First-principles data

Compound, Symmetry, System, Functional, Remark, Volume [Å³/atom], experiment
SnGe3, Imm2, -, rev-vdW-DF2, -, 26.3, -
Ga2STe2, Imm2, +0.75% biaxial strain in the (100) plane, r²SCAN, -, 29.6, -
elemental antimony, #123, -, SevenNet-0 (machine-learned potential), -, 30.0, "Sb (R-3m): volume = 29.96 Å³/atom (4 K, diffraction)"
C7H7FN2S, #2, pressure: 2 GPa, r2SCAN+D3(BJ), -, 9.0, -
BaSrSbI, #160, -, PBEsol+D3(BJ), -, 38.8, -
CoPdSi2, #99, -, MACE-MPA-0 (machine-learned potential), -, 12.7, -
indium(II) selenide, #12, -1% [100] uniaxial strain, r2SCAN+D3(BJ), doubtful: it relaxed to a cell whose proportions differ from the given one's by over 8%, 27.0, -
MgHfNi4, #216, -, PET-MAD-S 1.6 (machine-learned potential), -, 12.9, -
C2ZnN2, #122, pressure: 4 GPa, HSE06+D3, -, 15.0, -
CdZn3S3Se, #156, -, GGA-PBEsol, -, 21.3, -
Fe6CN2, #162, pressure: 5 GPa, GGA-PBEsol, -, 8.9, -
Hf4MnCu, #123, -0.5% [100] uniaxial strain, GGA-PBEsol, -, 17.7, -